First-principles data

delafossite ScCuO2 (R-3m), 1.5 GPa by HSE06 -> theoretical E_gap 3.62 eV [observed: ScCuO2 (3-layer polytype, R-3m) at ambient pressure: optical gap 3.88 eV (powder, UV-vis absorption spectra)]
copper cobalt tin selenide (Fmm2), 4.5 GPa by PBEsol -> lattice parameter a 7.781 angstrom, cell parameter along the b axis 7.840 angstrom, cell parameter along the c axis 10.80 angstrom, volumetric mass density 6.256 g/cc, mean nearest-neighbour distance 2.325 angstrom, shortest Sn–X distance (X in the first shell) 2.592 angstrom [observed: Cu2CoSnSe4 (tetragonal, I-42m) at ambient pressure: density 5.6699 g/cm³ (X-ray density)]
Mg3ZnSeTe3 (R3m) by PBE -> ΔHf -0.84 eV atom⁻¹
InSbSeTe2 (R3m), -1.5% (0001) biaxial strain by PET-MAD-S 1.6+D3(BJ) (machine-learned potential) -> atomic volume 29.3 Å³/atom